Calculated properties

We ran DFT-PBEsol on Zr2Ti3Ge4 [P21/c] and found that its E_form is -0.9 eV/atom.
When cubic ZrIr₇ [No. 225] is calculated with PET-OMat-S (machine-learned potential), the bulk elastic modulus is 292 GPa.
When triclinic CuS₂C₂O₆H₆ [No. 2] is calculated with mBEEF, the maximum site-projected spin moment is 0.759 μ_B.
We ran hybrid DFT (HSE06) on monoclinic SnCd₃S₄ [No. 6] and found that its average nearest-neighbor distance at the 4-coordinate Sn site is 2.767 Å.
When orthorhombic Pb₃SnSeTe₂S [No. 25] is calculated with hybrid DFT (HSE06), the volume is 31 Å³ per atom.
We ran WC on La2Li3AlSn4 [P-4m2] and found that its electronic density of states near the Fermi level (within about 0.2 eV) is 0.143 states/eV per atom.
When cubic ordered Ta₀.₅Nb₀.₅W₀.₅Mo₀.₅ [No. 216] (+2.25% uniaxial strain along [001], other dimensions held) is calculated with MS2, the electronic density of states near the Fermi level (within about 0.2 eV) is 0.649 states/eV per atom, the ⟨vF⟩ is 7.304 10⁵ m/s, the strain energy Es is 9.350 meV/atom and the axial stress under uniaxial loading (tensile positive) is 8.129 GPa.
When tetragonal Cr₂FePt₉ [No. 123] is calculated with BLYP (remark: doubtful: it includes the strain energy of another functional's geometry), the E_form is -0.2 eV/atom.
When tetragonal PtS [No. 84] is calculated with MACE-MPA-0 (machine-learned potential), the volume is 18 Å³ per atom. Measurements on PtS (P42/mmc) find a volume of 18.36 Å³/atom (diffraction).
When orthorhombic NiRuCu₃ [No. 44] (+2.25% shear strain between [010] and [100]) is calculated with DFT (r2SCAN), the mean nearest-neighbour distance is 2.497 Å, the smallest first-neighbour distance of copper is 2.479 Å and the longest center-to-vertex distance in the Cu coordination polyhedron is 2.645 Å.
When monoclinic Y₃Cd₄Al₂ [No. 12] is calculated with r2SCAN+SOC, the electronic density of states near the Fermi level (within about 0.2 eV) is 0.616 states/eV per atom.
We ran DFT (r2SCAN) on a sheet of BiOI (+0.75% biaxial strain in its plane) and found that its direction-averaged hole mass mh (harmonic mean) is 0.510 m0, its strain energy Es is 0.938 meV/atom and its mean in-plane 2D stress (positive = tensile) is 0.914 N/m.
We ran HISS on orthorhombic VSnO₄ [No. 31] and found that its volume is 12 Å³ per atom.
We ran DFT (LDA) on monoclinic NiN₄H₆O₄ [No. 12] and found that its electron band mass is 2.89 m0.
When trigonal Ti₆PdSn [No. 143] is calculated with DFT (r2SCAN), the E_form is -0.4 eV/atom.
When monoclinic CdSnAs₂ [No. 8] is calculated with PBEsol+D3, the electronic density of states near the Fermi level (within about 0.2 eV) is 0.191 states/eV per atom and the ⟨vF⟩ is 3.679 10⁵ m/s.